Computed values

According to PBEsol, Sc3BN4 (P3m1) has a calculated E_g of 1.95 eV.
At the PBE level, NbMn2Ni (R-3m) shows a largest atomic spin magnetic moment of 2.030 Bohr magnetons.
At the PW91 level, CsCl-type HfOs (+2% (111) biaxial strain) shows a cell volume per atom of 17.7 Å3/atom. Experimentally, unstrained HfOs (Pm-3m) has a volume of 16.99 Å³/atom (diffraction).
At the r2SCAN level, EuGaO3 (C2/m) shows a net magnetic moment μ of 1.20 μB/atom.
At the PBE level, ordered Mg0.5Cd0.5S0.5Te0.5 (R3m) (remark: doubtful) shows a static relative permittivity of 9.7.
At the PBE level, FeNiO2 (C2/m) shows a cell volume per atom of 9.6 Å3/atom.
According to LDA, Hg2ZnTe3 (C2) has a calculated E_g of 0.56 eV.
According to PBE, NbMoO5 (Amm2) has a DOS near E_F (about ±0.2 eV) of 0.262 states/eV per atom, a degree of spin polarisation around E_F of 3.88 % and a largest atomic spin magnetic moment of 0.305 Bohr magnetons.
According to PBEsol+D3, a nanosheet of cadmium(II) chloride has an electron affinity χ of 3.85 eV.
At the PBEsol level, monoclinic CoGe (C2/m) shows a cell parameter a of 11.53 Å, a cell length b of 3.712 Å, a c-axis length of 4.863 Å, a density of 8.517 g/cm3, a ⟨d_NN⟩ of 2.365 Å and a ∠(a, c) of the conventional cell of 99.67 deg. When CoGe (C2/m) is measured, a = 11.65, b = 3.807, c = 4.945 Å (on the paper's own axes) and the density is 8.24 g/cm³ (Ni3Sn4 type, pycnometric).
At the HSE06@PBE level, LaInS3 (P3m1) shows a calculated minimum vertical band gap of 2.247 eV.
According to PET-OMAD-S (machine-learned potential), Ag3Cu3Sn2 (Pmm2) (remark: without LO-TO splitting) has an ω_max(Γ) of 190 1/cm.